Calculated properties

We ran PET-OMat-S (machine-learned potential) on TaPtTe4 in P2/m (remark: doubtful: it includes the strain energy of another functional's geometry) and found that its formation energy per atom is -0.22 eV per atom.

We ran DFT-PBE on Sr2HfSnO6 in P4/mmm (at p = 5 GPa) and found that its calculated band-gap energy is 2.88 eV.

When pyrite-type CdS2 in Pa-3 (+3% [111] uniaxial strain) is calculated with DFT-PBEsol, the a-axis length is 6.310 angstrom, the volumetric mass density is 4.673 g/cm³, the mean nearest-neighbor separation is 2.279 angstrom, the shortest Cd–neighbor distance in the first coordination shell is 2.674 angstrom, the longest center-to-vertex distance in the Cd coordination polyhedron is 2.699 angstrom and the average transverse strain is -0.958 %. Measurements on unstrained CdS2 (pyrite, Pa-3) find a = 6.303 Å.

We ran BLYP on TiMn2 in P63/mmc (remark: doubtful) and found that its total magnetic moment per atom is 0.00 Bohr magnetons per atom.

When NbRu2Al in Fm-3m is calculated with DFT-r2SCAN, the average volume per atom is 14.6 Å3/atom. Experiment gives it a volume of 14.43 Å³/atom (diffraction).

When manganese(II) bromide in C2/m (-0.8% (001) biaxial strain) is calculated with r2SCAN+rVV10, the max. atomic spin moment ms is 4.486 μ_B, the strain energy per atom is 0.780 meV per atom and the mean in-plane stress σ∥ (positive = tensile) is -0.598 GPa. When unstrained MnBr2 (trigonal, P-3m1) is measured, the ordered moment is 5 μB (for Mn, 1.35 K).

We ran mBJ on β-HGaO2 ((001) biaxial strain, ε∥ = +2%, ε⊥ = 0) and found that its calculated smallest valence-to-conduction band gap at the same k-point is 5.061 eV. In experiments on HGaO2 (Pnma), the band gap is 4.9 eV (nanostructure, UV-vis absorption).

We ran DFT-PBEsol on BaAl2TiO6 in P4/mmm and found that its calculated band-gap energy is 0.39 eV.

When HfPtS4 in P2/m is calculated with DFT (LDA), the me* is 0.42 mₑ.

When BaSr2MgGe2O8 in P-3m1 ((0001) biaxial strain, ε∥ = -4.5%, ε⊥ = 0) is calculated with GLLB-SC, the me* is 0.48 mₑ.

When zinc-blende CdSe in F-43m (+1.5% uniaxial strain along [001]) is calculated with vdW-DF-C09 (remark: without LO-TO splitting), the highest optical phonon frequency at Γ is 182 cm⁻¹. In the lab, unstrained CdSe (zincblende, F-43m) shows a zone-centre TO phonon of 169 cm⁻¹ (300 K).

When LaCuAl3 in I4mm is calculated with DFT-PBEsol, the formation energy per atom is -0.45 eV per atom.

We ran PET-MAD-S 1.6+D3(BJ) (machine-learned potential) on Co2GeSi in P21 (uniaxial strain ∥ [001]: +2.4%, transverse dimensions constant) (remark: without LO-TO splitting) and found that its highest optical phonon frequency at Γ is 419 cm⁻¹.

When TiGe in F-43m is calculated with DFT-PBEsol (remark: without LO-TO splitting), the highest optical phonon frequency at Γ is 253 cm⁻¹.

When Ga2AlAs3 in P3m1 (ordered, space group P3m1, 33% unlike pairs) is calculated with r2SCAN+D3(BJ), the calculated band-gap energy is 0.93 eV.

We ran PBE+D3(BJ) on W3MoS3Se5 in P3m1 (-2.4% (0001) biaxial strain) (remark: doubtful) and found that its hole effective mass (harmonic mean over directions) is 1.556 mₑ.

When SnGe2SiO8 in Cmmm is calculated with MACE-MPA-0+D3(BJ) (machine-learned potential) (remark: without LO-TO splitting), the highest optical phonon frequency at Γ is 839 cm⁻¹.

When Ag2Bi2Se3S in Imm2 is calculated with DFT (LDA), the volumetric mass density is 8.247 g/cm³, the mean nearest-neighbor separation is 2.744 angstrom, the a-axis length is 5.631 angstrom, the b lattice parameter is 5.727 angstrom, the cell parameter along the c axis is 11.27 angstrom and the Ag-site bond length averaged over the 6 nearest neighbours is 2.808 angstrom.

We ran DFT-PBEsol on cubic strontium titanate in Pm-3m (initial space group: Pm-3m) and found that its bulk modulus B0 is 185 GPa. In experiments on it, the bulk modulus is 174.1 GPa (perovskite, cubic, 298 K, adiabatic, from single-crystal elastic constants, ultrasonic pulse).

When Pb2HfTiO6 in P4/mmm (at p = 2.5 GPa) is calculated with MACE-MPA-0 (machine-learned potential), the average volume per atom is 13.3 Å3/atom.

When CrTiCN in P4/mmm is calculated with DFT-PBEsol, the formation energy per atom is -0.84 eV per atom.

When Mo4Se5Te3 in Pm ((001) biaxial strain, ε∥ = -1.5%, ε⊥ = 0) is calculated with r2SCAN+D3(BJ)-ATM (remark: without LO-TO splitting), the highest optical phonon frequency at Γ is 340 cm⁻¹.

We ran WC on Ni2AuAg in Pmm2 and found that its total magnetic moment per atom is 0.17 Bohr magnetons per atom.

When PtSi in F-43m is calculated with PET-OMAD-S (machine-learned potential), the bulk modulus B0 is 132 GPa.

When NbSiC2 in P3m1 is calculated with DFT-PBE, the N(E) within ~0.2 eV of EF is 0.596 states/eV per atom and the average vF is 2.981 10⁵ m/s.

We ran HSE06@PBE on MgHg2ZnTe4 in Pmm2 and found that its calculated band-gap energy is 1.06 eV.

We ran DFT-PBEsol on Ta3SbSe10 in P4mm and found that its N(E) within ~0.4 eV of EF is 0.380 states/eV per atom.

When MgPbSe2 in R3m is calculated with DFT (LDA), the me* is 0.46 mₑ.

We ran DFT-PBE on Mg3ZnO4 in P4/mmm and found that its calculated smallest valence-to-conduction band gap at the same k-point is 3.319 eV.

When bismuth telluride in R-3m ((0001) biaxial strain, ε∥ = +2%, ε⊥ = 0) is calculated with HSE03, the calculated band-gap energy is 0.42 eV. Measurements on unstrained Bi2Te3 (R-3m) find a band gap of 0.15 eV (300 K).

When Ru2FePb in Fm-3m is calculated with DFT-PBE, the max. atomic spin moment ms is 3.123 μ_B, the Voigt-Reuss-Hill Poisson ratio ν_VRH is 0.333, the longitudinal sound speed in the polycrystalline material is 4.743 km s⁻¹, the transverse acoustic velocity vT in polycrystalline form is 2.374 km s⁻¹ and the elastic-constant Debye temperature TD is 316.5 K.

When InAl7P5As3 in Cm is calculated with PET-OMAD-S (machine-learned potential), the Hill shear modulus is 37.59 GPa, the modulus of elasticity (Hill average) is 96.51 GPa, the Voigt-Reuss-Hill Poisson ratio ν_VRH is 0.284, the calculated Vickers hardness (empirical relation) is 5.676 GPa, the longitudinal sound speed in the polycrystalline material is 6.202 km s⁻¹ and the transverse acoustic velocity vT in polycrystalline form is 3.408 km s⁻¹.